Calculated properties

- Mg<sub>5</sub>PdSn (P4/mmm): r²SCAN-L ΔE<sub>f</sub> -0.3 eV per atom
- BaTl<sub>2</sub>Te<sub>4</sub> (Cccm): PBEsol atomic volume 37 Å3/atom
- As<sub>2</sub>SnSe<sub>5</sub> (P1): optB88-vdW (remark: doubtful: it includes the strain energy of another functional's geometry) ΔE<sub>f</sub> -0.1 eV per atom
- CaGe (Cmcm): LDA (remark: without LO-TO splitting) ω<sub>max</sub>(Γ) 226 cm⁻¹
- Hg<sub>3</sub>S<sub>2</sub>Se (Cmc2<sub>1</sub>), constrained to the Cd<sub>3</sub>S<sub>2</sub>Se lattice: HSEsol calculated bandgap energy 0.2 eV
- LiLu<sub>2</sub>NbO<sub>6</sub> (R3), constrained to the LiSc<sub>2</sub>NbO<sub>6</sub> lattice: r²SCAN (remark: without LO-TO splitting) ω<sub>max</sub>(Γ) 759 cm⁻¹
- Al<sub>5</sub>P<sub>4</sub>As (I-4m2), -3.6% uniaxial strain parallel to [100]: PET-OMAD-S (machine-learned potential) atomic volume 21 Å3/atom
- Al<sub>4</sub>PAs<sub>3</sub> (R3m): PBEsol K<sub>0</sub> 76 GPa
- Ag<sub>3</sub>AuSe<sub>2</sub> (R-3c): r²SCAN atomic volume 22 Å3/atom; vs observed: Ag3AuSe2 (I4132): volume 20.62 Å³/atom (diffraction)
- PtPdAgIn (Pmmm): r²SCAN mean density of states in a window of roughly ±0.2 eV centred on E<sub>F</sub> 0.207 states/eV per atom, mean magnitude of the group velocity on the Fermi surface 6.366 10⁵ m/s
- Zr2Ru3Si (R-3m): PBEsol ΔE<sub>f</sub> -0.6 eV per atom
- CdAl4As4Se (R3m): HSE06 (remark: doubtful: it includes the strain energy of another functional's geometry) ΔE<sub>f</sub> -0.6 eV per atom
- Sc<sub>3</sub>Rh<sub>2</sub>Zn (P4/mmm): r²SCAN (remark: without LO-TO splitting) ω<sub>max</sub>(Γ) 293 cm⁻¹
- Sn<sub>3</sub>SSe<sub>3</sub>Te<sub>2</sub> (P3m1), constrained to the Pt<sub>3</sub>SSe<sub>3</sub>Te<sub>2</sub> lattice: r²SCAN+D3(BJ) mean density of states in a window of roughly ±0.2 eV centred on E<sub>F</sub> 0.250 states/eV per atom
- Ga4AlP5 (Imm2): LDA atomic volume 20 Å3/atom
- Mg2Al2S3Te2 (P-3m1), -0.8% biaxial strain in the (0001) plane: rVV10 atomic volume 24 Å3/atom
- NbIr3 (Pm-3m), at 2 GPa: HSE06 mean density of states in a window of roughly ±0.2 eV centred on E<sub>F</sub> 0.234 states/eV per atom, mean magnitude of the group velocity on the Fermi surface 8.402 10⁵ m/s
- LiAuS (Cmcm): evGW0@PBEsol calculated bandgap energy 2.4 eV
- Ba<sub>2</sub>Lu<sub>2</sub>Ag<sub>2</sub>SeS<sub>5</sub> (Cm): MACE-MPA-0 (machine-learned potential) G<sub>H</sub> 25.96 GPa, polycrystalline Young's modulus (Hill) 67.09 GPa, VRH Poisson's ratio 0.292, aggregate compressional wave velocity V<sub>P</sub> 3.834 km s⁻¹, v<sub>t</sub> (polycrystal) 2.078 km s⁻¹, θ<sub>D</sub> from the mean sound velocity 236.6 K
- Ga<sub>5</sub>N<sub>2</sub>P<sub>2</sub>As (R3m): PBEsol atomic volume 17 Å3/atom
- gallium (Cmcm): HSE06 min. optical phonon freq. at Γ (imag. as negative) 55.83 cm⁻¹
- ZrTa<sub>2</sub>VSi<sub>2</sub> (Cm): r²SCAN intrinsic resistivity at 300 K 48 uOhm cm
- TeSO<sub>6</sub> (R-3): evGW0@r²SCAN calculated E<sub>g</sub> (direct) 3.606 eV
- GaAlB<sub>3</sub>N<sub>5</sub> (R3m), biaxial ε<sub>∥</sub> = +0.75%, (0001) plane: SevenNet-l3i5 (machine-learned potential) atomic volume 8 Å3/atom